compound, space group, case, method, remark, result, measured
Zr2Ni, I4/mcm, +1.2% biaxial strain in the (001) plane, LDA, -, "density of states within about 0.2 eV of the Fermi level 1.010 states/eV per atom; energy relative to the unstrained cell 3.318 meV/atom; mean in-plane stress, positive in tension 2.412 GPa", -
SrLi4Se2I2, "P4/mmm, #123", -, PBE, -, calculated smallest direct gap 2.096 eV, -
V2Fe2MnO8, "Cmce, #64", -, PBE+U, -, formation energy -2.11 eV/atom, -
cuprous aluminum tetrachloride, "P-42c, #112", -0.5% [001] uniaxial strain, PBE+D3(BJ), -, volume 23.7 Å³/atom, "unstrained CuAlCl4 (Pna21): volume 25.06 Å³/atom (293 K, diffraction)"
In2CuAg5, "Pmm2, #25", "[100], [001] shear strain component = +5.4%", PBE, -, mean distance to the nearest neighbour 2.858 Å; shortest distance from Ag to its first shell of neighbours 2.857 Å; longest distance from Ag to its first shell of neighbours 3.055 Å, -
Ge2SbBiTe5, "P3m1, #156", -, rev-vdW-DF2, -, calculated smallest direct gap 0.419 eV, -
cobalt chromite spinel, -, -, optB88-vdW, -, largest spin moment on one atom 2.672 μB, -
Al4PAs2Sb, "Pmm2, #25", -, GFN1-xTB (tight binding), -, volume 22.3 Å³/atom, -
Mg10GeBi, "C2, #5", at 1.5 gigapascals, PBE, -, volume 22.1 Å³/atom, -
Ag6STeBr2, "C2, #5", in the unit cell of Ag6STeI2, PBE, -, mean distance to the nearest neighbour 2.676 Å; mean distance from the Br site to its 4 nearest neighbours 2.925 Å, -
Mo6CoAg, Pm-3, +0.8% biaxial strain in the (001) plane, EAM (force field), -, volume 16.2 Å³/atom, -
rocksalt lead selenide, -, -, HSE06, -, calculated smallest direct gap 0.715 eV, "smallest direct gap 0.29 eV (rocksalt, 300 K, direct)"
SnSi3O8, P3, -, SevenNet-0 (machine-learned potential), without LO-TO splitting, highest zone-center phonon 1177 cm-1, -
SnPbTe2, "P4/mmm, #123", +1.5% [100] uniaxial strain, PBEsol, -, lattice constant c 6.370 Å; density 7.424 g/cm³; mean distance to the nearest neighbour 3.185 Å; shortest distance from Sn to its first shell of neighbours 3.185 Å; longest distance from Sn to its first shell of neighbours 3.195 Å; mean transverse strain -0.461 %, -
ordered Sn0.5Si0.5C, "P-3m1, #164", -, rev-vdW-DF2, doubtful, hole mass (harmonic mean over directions) 0.776 m_e, -
ordered PbSe0.5Te0.5, "Pmc21, #26", (100) in-plane biaxial strain of +1.5%, LDA, -, calculated smallest direct gap 0.487 eV, "unstrained PbSe0.5Te0.5 (alloy, Fm-3m): band gap 0.3 eV (300 K, optical gap)"